At the PBEsol level, SmHO$_{2}$ in P2$_{1}$/m, #11 shows a net magnetic moment of 1.25 μB per atom. At the optB86b-vdW level, rhombohedral chromium sesquiselenide (-3% biaxial strain parallel to (0001)) shows a net magnetic moment of 1.19 μB per atom. According to PBEsol, SrAlO3 in Pm-3m has a volume of 10.9 Å³ per atom. According to LDA, strontium sulphite in P2$_{1}$/m, #11 has a hole mass (harmonic mean over directions) of 1.998 m_e. At the HSE06 level, copper germanium telluride in Cm, #8 shows a density of states within about 0.4 eV of the Fermi level of 0.265 states/eV per atom. At the r²SCAN level, LaCuO$_{3}$ in R-3c, #167 (uniaxial [0001] strain of -1%) shows a volume of 11.4 Å³ per atom. Experimentally, unstrained LaCuO3 (R-3c) has a volume of 11.54 Å³/atom (diffraction). According to MACE-MPA-0 (machine-learned potential), Hf$_{2}$V$_{3}$Cu in R-3m, #166 has a volume of 16.0 Å³ per atom. At the r²SCAN level, Li2MnCl4 in I-42m (remark: doubtful) shows a hole mass (harmonic mean over directions) of 2.175 m_e. At the LDA level, VRhPtPd in P4mm (remark: doubtful: it includes the strain energy of another functional's geometry) shows a formation energy of -0.33 eV per atom. According to r²SCAN, Cd2 In3 Ti1 Zn1 in C2/m, No. 12 has a volume of 22.0 Å³ per atom. At the HSE06 level, In$_{3}$Al$_{4}$As$_{4}$Bi$_{3}$ in R3m, #160 (remark: doubtful: it includes the strain energy of another functional's geometry) shows a formation energy of -0.25 eV per atom. According to LDA, Cs$_{2}$InH$_{5}$ in P4/mmm, #123 has a formation energy of -0.22 eV per atom. At the HSE06 level, Ba2CoZnO2S2 in P3m1 (+3.6% biaxial strain in the (0001) plane, other dimensions held) shows a calculated band gap of 2.65 eV. According to PBEsol+SOC, europium hydride chloride in P4/nmm, #129 has a net magnetic moment of 2.32 μB per atom. According to MVS, Cs$_{5}$AuO$_{2}$Se in P4/mmm, #123 has a reflectance at 589 nm of 11.04 %, a refractive index at 589 nm of 1.994, an extinction coefficient at 589 nm of 0.036, a refractive index at 193 nm of 1.554 and an extinction coefficient at 193 nm of 0.780. According to PBEsol+DMFT, Ta$_{2}$VWN$_{4}$ in P3m1, #156 (-2.4% biaxial strain parallel to (0001)) has a largest lasting moment of a d shell in the paramagnet of 0.017 μB, a largest instantaneous moment of a d shell of 1.676 μB and a mass enhancement of the quasiparticles of 1.048. According to PBEsol, PbSbNO$_{2}$ in P4/mmm, #123 has a volume of 13.3 Å³ per atom. At the HSE06+D3 level, α-tungsten(VI) chloride (under 6 GPa pressure) (remark: doubtful) shows a mean electron effective mass of 0.98 electron masses. At the PBEsol level, Ca$_{4}$SnGeSe$_{6}$ in C2/m, #12 shows a volume of 25.1 Å³ per atom. According to r²SCAN, SnVF5 in Immm (spins alternating (110) planes) has a net magnetic moment of 0.00 μB per atom. According to PBEsol, Mn2Pt3Au3 in Pmmm (remark: without LO-TO splitting) has a highest zone-center phonon frequency of 200 cm⁻¹. According to PBEsol, orthorhombic-II hafnium(IV) oxide (-3% biaxial strain parallel to (001)) has an energy relative to the unstrained cell of 28.05 meV/atom and a mean in-plane stress, positive in tension of -15.92 GPa. At the r²SCAN level, TaMo3Se6Te2 in Cm (+2% uniaxial strain along [100]) shows a density of states within about 0.4 eV of the Fermi level of 0.376 states/eV per atom. According to MACE-MPA-0 (machine-learned potential), Y$_{3}$PdIn$_{5}$ in P-62m, #189 has an elastic constant C44 of 46.97 GPa, a Poisson's ratio (Hill average) of 0.276, a longitudinal speed of sound in a polycrystal of 3.807 km/s, a transverse speed of sound in a polycrystal of 2.118 km/s and an elastic Debye temperature of 241.6 K. At the MACE-MPA-0 (machine-learned potential) level, Ir3Co13 in Cmm2 shows a bulk modulus of 221 GPa. At the PBEsol level, Ag$_{4}$Au$_{5}$Zn in P2/m, #10 shows a volume of 16.5 Å³ per atom. According to PBEsol, TiTa$_{2}$W$_{4}$ in C2/m, #12 has a volume of 16.2 Å³ per atom. According to PBEsol, PtPd$_{3}$Ni$_{4}$ in I4/mmm, #139 (remark: doubtful: the k-mesh, or the interpolation on it, may be too coarse) has a largest spin moment on one atom of 0.750 μB. At the DD-PBE0 level, β-TaNO in P2$_{1}$/c, #14 (under 15 GPa pressure) shows a calculated smallest direct gap of 3.106 eV. Experiment gives TaNO (P21/c) at ambient pressure a smallest direct gap of 2.67 eV (powder, optical). At the PBEsol level, Ca$_{2}$FeO$_{3}$ in Immm, #71 shows a density of 4.202 g/cm³, a mean distance to the nearest neighbour of 2.026 Å, a lattice constant a of 3.271 Å, a lattice constant b of 3.699 Å, a lattice constant c of 12.02 Å and a mean distance from the Fe site to its 4 nearest neighbours of 1.883 Å. According to evGW0@r2SCAN, SiGe$_{5}$O$_{12}$ in Cm, #8 has a calculated smallest direct gap of 7.138 eV. At the r²SCAN level, In6N4PAs in P3m1 shows a density of 6.216 g/cm³, a mean distance to the nearest neighbour of 2.250 Å, a lattice constant a of 3.750 Å, a lattice constant c of 18.67 Å and a mean distance from the In site to its first shell of neighbours of 2.275 Å.